DFT results

| formula | space group | case | experimental value | theory | remark | result |
|---|---|---|---|---|---|---|
| TlPd5As | P4/mmm | uniaxial [100] strain of +1% | - | PBEsol | - | volume 16.2 Å³/atom |
| EuGa4 | I4/mmm | +4.5% biaxial strain in the (001) plane | unstrained EuGa4 (I4/mmm): volume = 20.94 Å³/atom (diffraction) | PBE | - | volume 21.9 Å³/atom |
| Al3P2As | P3m1 | +1% uniaxial strain along [0001] | - | GFN1-xTB (tight binding) | - | energy relative to the unstrained cell 0.825 meV/atom; uniaxial stress, positive in tension 1.221 GPa |
| HfGeSi2O8 | I-4m2 | - | - | HSE06@PBE | - | theoretical band gap 3.27 eV |
| ZrAl2SrO6 | I-42m | constrained to the BaAl2ZrO6 lattice | - | rSCAN | - | electron effective mass 1.43 m_e |
| SnPbSSe | R3m | (0001) biaxial strain, ε = -2% | - | PET-MAD-S 1.6 (machine-learned potential) | - | energy relative to the unstrained cell 4.306 meV/atom; mean in-plane stress, positive in tension -1.188 GPa |
| matlockite (PbFCl) | - | uniaxial [001] strain of -3% | - | PET-OMAD-S (machine-learned potential) | - | energy relative to the unstrained cell 2.264 meV/atom; uniaxial stress, positive in tension -1.232 GPa |
| AlInSb2 | Amm2 | - | - | TPSS | - | density of states within about 0.2 eV of the Fermi level 0.453 states/eV per atom; mean Fermi velocity 7.228 10⁵ m/s |
| PdCo2 | P-3m1 | uniaxial [0001] strain of +0.75% | - | PBE | - | mean transverse strain -0.174 % |
| AlCuIr | F-43m | - | - | LDA | without LO-TO splitting | highest zone-center phonon 295 cm-1 |
| In2Sc5N7 | I4/mmm | (110) biaxial strain, ε = -2% | - | r²SCAN | doubtful | hole mass (harmonic mean over directions) 0.411 m_e |
| Zn2SnO3 | P3m1 | - | - | PBE | - | volume 14.4 Å³/atom |
| rhombohedral tungsten(IV) sulfide | - | - | electronic permittivity = 19 (3R, in the basal plane, 298 K, derived from reflectance at 0.83 um); WS2 (P63/mmc): refractive index = 3.75 (at 1550 nm, in the basal plane, spectroscopic ellipsometry) | PBE+D3(BJ) | - | lowest optical phonon at the zone centre (negative if imaginary) 295.9 cm⁻¹; mean electronic relative permittivity 11.78; long-wavelength refractive index (mean over directions) 3.433 |
| AsTaF8 | Cmmm | 0.5 GPa | - | PBE+D3(BJ) | doubtful | hole mass (harmonic mean over directions) 2.597 m_e |
| phenacite-type trigermanium tetranitride | - | [0001] axis strained by +1.6%, remaining dimensions unchanged | - | PBE | - | theoretical smallest direct gap 1.693 eV |
| nickel | Im-3m | - | Ni (Fm-3m): volume = 10.94 Å³/atom (diffraction) | PET-OMat-S (machine-learned potential) | - | volume 10.8 Å³/atom |
| ZrHf4Se10 | P-3m1 | (0001) in-plane biaxial strain of +2.4%, no out-of-plane cell relaxation | - | HSE06@PBE | - | theoretical smallest direct gap 1.942 eV |
| AlIn3O6 | R3 | - | - | PBEsol | - | hole mass (harmonic mean over directions) 2.506 m_e |
| Sn2SeTe | R-3m | - | - | LDA | - | volume 28.0 Å³/atom |
| YAlZrO5 | Amm2 | at 6 GPa | - | MS2 | - | volume 12.9 Å³/atom |
| orthorhombic germanium(II) sulfide | - | - | smallest direct gap = 1.7 eV (single crystal, 20 K, photoreflectance) | PBE0@PBE | - | theoretical smallest direct gap 2.494 eV |
| Sn4SSe7 | Pm | - | - | TPSS | doubtful: it includes the strain energy of another functional's geometry | formation energy -0.41 eV/atom |
| Ni5PtCo2 | Cmmm | - | - | MACE-MPA-0 (machine-learned potential) | - | shear modulus (Hill average) 105.2 GPa; Young's modulus (Hill average) 272.2 GPa |
| NiRuSi2 | P21 | uniaxial [010] strain of +1% | - | HSE06 | doubtful: the gap is so narrow that the bands may be crossed or inverted | theoretical band gap 0.12 eV |
| Al2InAs3 | P3m1 | uniaxial [0001] strain of +0.8% | - | SevenNet-l3i5 (machine-learned potential) | - | lowest optical phonon at the zone centre (negative if imaginary) 52.47 cm⁻¹ |
| MnCuCl4 | Cmmm | - | - | PBEsol | - | formation energy -0.82 eV/atom |
| MgNaP | P63mc | (0001) biaxial strain, ε = +0.75% | - | PBEsol | - | volume 24.9 Å³/atom |
| NiCo3Si8 | Cmmm | 4 GPa | - | PBE | - | longest distance from Ni to its first shell of neighbours 2.336 Å; change in volume -2.159 % |
| H2CdO2 | - | isolated sheet, under an in-plane biaxial strain of +1% | - | PBEsol | - | ionization potential 4.37 eV |
| elemental phosphorus | - | isolated sheet | - | SevenNet-l3i5 (machine-learned potential) | - | mean in-plane Young's modulus of the sheet 40.48 N/m; highest zone-centre vibration of the computed cell 431.1 cm⁻¹ |
| Hf2Ti5N7 | C2/m | C2/m order with 43% unlike pairs | - | WC | - | density of states within about 0.4 eV of the Fermi level 0.384 states/eV per atom |
| Mo2SeTe3 | P3m1 | uniaxial [11-20] strain of +1% | - | BLYP | - | theoretical band gap 0.46 eV |